DFT results

[PBE] AuBi3 (space group Fm-3m) (remark: doubtful): mean density of states in a window of roughly ±0.2 eV centred on E_F = 0.668 states/eV per atom, average Fermi velocity = 7.308 10⁵ m/s
[rev-vdW-DF2] MoPI (space group P-6m2), at a pressure of 1.5 GPa: volume per atom = 20 Å3/atom
[PET-MAD-S 1.6 (machine-learned potential)] Os2B3C (space group Pmn2_1), at a pressure of 8 GPa: volume per atom = 9 Å3/atom
[MACE-MPA-0 (machine-learned potential)] Nb2TiVO8 (space group Cm), -0.75% uniaxial strain along [010]: strain-induced change in total energy = 0.377 meV atom⁻¹, uniaxial tensile stress (negative in compression) = -1.194 GPa
[PBE] ordered Zr0.5Ti0.5O2 (space group P-4m2): calculated direct band gap = 2.435 eV; vs expt.: Zr0.5Ti0.5O2 (alloy, Pbcn): band gap 3.65 eV (diffuse reflectance at room temperature)
[r²SCAN] SbNb2VO10 (space group Pm): volume per atom = 13 Å3/atom
[Vashishta (force field)] SiO2 (silica) (space group I4/mmm), [100] axis strained uniaxially by -2%: volume per atom = 17 Å3/atom; vs expt.: unstrained SiO2 (P3121): volume 12.62 Å³/atom (diffraction)
[HSEsol] KLa2TaO6 (space group P4mm): calculated direct band gap = 3.511 eV